orthorhombic La3 N3 O4 Si2 (space group Immm), +2.25% biaxial strain in the (001) plane, other dimensions held; PBE; average electron effective mass: 0.48 mₑ
Sn4C9Si3 (space group P3m1), at 8 GPa; rVV10; average volume per atom: 12.3 Å^3/atom
tetragonal Cl2 Cu2 Mg3 O4 (space group I4/mmm), at 6 GPa; r²SCAN; average volume per atom: 11.7 Å^3/atom
tetragonal Hf1 O6 Pb2 Ru1 (space group I4/m), -2.4% biaxial strain in the (110) plane; PBEsol (remark: doubtful); strain energy E<sub>s</sub>: 20.85 meV atom⁻¹
ScInN2 (space group R-3m), at 12 GPa; MACE-MPA-0+D3(BJ) (machine-learned potential); average volume per atom: 11.2 Å^3/atom
rhombohedral ordered Ge<sub>0.75</sub>Si<sub>0.25</sub>O<sub>2</sub> (space group R-3), -2.4% biaxial strain in the (0001) plane; PBEsol; a-axis length: 6.367 Å; c-axis length: 8.285 Å; mass density: 6.405 g cm⁻³; mean distance to the closest neighbouring atom: 1.814 Å; shortest Ge nearest-neighbour distance: 1.844 Å; distance from Ge to its farthest first-shell neighbor: 1.957 Å
TiSiO4 (space group P2); rigid-ion Morse (force field); shear modulus (VRH average): 23.58 GPa; Young's modulus (Voigt–Reuss–Hill average): 49.54 GPa; ν<sub>VRH</sub>: 0.051; longitudinal sound velocity v<sub>l</sub> (polycrystalline): 4.471 km s⁻¹; v<sub>t</sub> (polycrystal): 3.076 km s⁻¹; θ<sub>D</sub>^el: 399.5 K
trigonal ordered Sn<sub>0.375</sub>Ge<sub>0.625</sub> (space group P3m1), +0.75% uniaxial strain along [11-20]; PBEsol; average volume per atom: 27.2 Å^3/atom
tetragonal La1 O8 Ta1 Ti2 (space group I-4m2); PBE; calculated minimum direct energy gap: 2.619 eV
trigonal Pt2 Se6 Zr1 (space group P-3m1); GFN1-xTB (tight binding) (remark: doubtful: it relaxed to a cell whose proportions differ from the given one's by over 8%); average volume per atom: 20.2 Å^3/atom
InGaSe2 (space group P-6m2), -0.8% biaxial strain in the (0001) plane; PBE+D3(BJ); average volume per atom: 26.6 Å^3/atom
monoclinic Al2 Ni3 Sb2 (space group Cm), +1.2% shear strain between [001] and [010]; MACE-MPA-0 (machine-learned potential); strain energy E<sub>s</sub>: 0.436 meV atom⁻¹; τ: 0.717 GPa
rock-salt LaAs (space group Fm-3m), -3.6% biaxial strain in the (001) plane; CHGNet 0.3.0 (machine-learned potential); lowest optical phonon frequency at Γ (imaginary shown as negative): 61.17 cm-1
tetragonal PbTiO<sub>3</sub> (space group P4mm), at 16 GPa; PBEsol; calculated minimum direct energy gap: 1.483 eV
orthorhombic Nb1 Si4 W1 (space group Amm2), -1.2% biaxial strain in the (010) plane; r²SCAN; average volume per atom: 14.0 Å^3/atom
Sr2TiNbO6 (space group P4/mmm); WC; average volume per atom: 12.5 Å^3/atom
L12 Pt<sub>3</sub>Sn, at 5 GPa; MACE-MPA-0 (machine-learned potential) (remark: without LO-TO splitting); ω<sub>max</sub>(Γ): 174 cm-1
orthorhombic O6 Pb2 Sn1 Zr1 (space group Amm2), -2% biaxial strain in the (100) plane; LDA; hole conductivity effective mass (directional harmonic mean): 1.582 mₑ
trigonal Al2 B1 Ga1 N4 (space group P3m1); SevenNet-0 (machine-learned potential); elastic stiffness coefficient c<sub>11</sub>: 197.1 GPa; elastic stiffness coefficient c<sub>12</sub>: 282.1 GPa; elastic stiffness coefficient c<sub>13</sub>: 115.3 GPa; elastic stiffness coefficient c<sub>33</sub>: 452.8 GPa; elastic stiffness coefficient c<sub>44</sub>: 75.79 GPa
orthorhombic Al1 As3 Ga1 In1 (space group Imm2); PET-OMAD-S (machine-learned potential); lowest optical phonon frequency at Γ (imaginary shown as negative): 53.14 cm-1
cubic B6 Y1 (space group Pm-3m); LDA (remark: without LO-TO splitting); ω<sub>max</sub>(Γ): 1389 cm-1
monoclinic Hf1 Si4 W1 Zr2 (space group Pm), -3% uniaxial strain along [010], other dimensions held; PBE; N(E) within ~0.2 eV of E<sub>F</sub>: 0.420 states/eV per atom
monoclinic Cu2 S3 Sn1 (space group Cm); r²SCAN; N(E) within ~0.4 eV of E<sub>F</sub>: 0.324 states/eV per atom
trigonal ordered Mg<sub>0.5</sub>Zn<sub>0.5</sub>O (space group P3m1), +1.5% biaxial strain in the (0001) plane; rigid-ion Morse (force field); average volume per atom: 11.9 Å^3/atom
GeSiO4 (space group P21/c), +1% uniaxial strain along [001]; PBEsol; average volume per atom: 8.8 Å^3/atom
orthorhombic Ge2 Pd1 Ti1 (space group Pmm2); PBE; electronic density of states at the Fermi level N(E<sub>F</sub>): 0.623 states/eV per atom; Fermi-surface average of v<sub>F</sub>: 3.653 10⁵ m/s
tetragonal Ge1 O6 Pb1 Ti2 (space group P4/mmm), on the lattice of PbGeHf2O6; PBEsol; mean distance to the closest neighbouring atom: 2.193 Å; ⟨d<sub>NN</sub>⟩ (Ti site, 6-fold coordination): 2.045 Å
trigonal ordered In<sub>0.5</sub>Ga<sub>0.5</sub>N (space group P3m1), +1.2% uniaxial strain along [0001]; AM05; calculated minimum direct energy gap: 0.266 eV; vs expt.: In0.5Ga0.5N (alloy, wurtzite, P63mc): band gap = 1.75 eV (film, 295 K, optical absorption)
PbGeO4 (space group I41md), on the lattice of PbSiO4; PBE+D3(BJ); calculated band gap: 0.18 eV
stannite-type Cu<sub>2</sub>ZnSnSe<sub>4</sub>, +1.5% biaxial strain in the (100) plane; LDA (remark: without LO-TO splitting); ω<sub>max</sub>(Γ): 238 cm-1; vs expt.: unstrained Cu2ZnSnSe4 (I-4): highest zone-centre phonon = 236 cm⁻¹ (powder, Raman)
TiPt3S6Se2 (space group P3m1), +2.4% biaxial strain in the (0001) plane; PBE+D3(BJ) (remark: doubtful); N(E) within ~0.4 eV of E<sub>F</sub>: 0.247 states/eV per atom
tetragonal Ag1 Au1 Cu2 (space group P4/mmm); PBEsol; N(E) within ~0.2 eV of E<sub>F</sub>: 0.263 states/eV per atom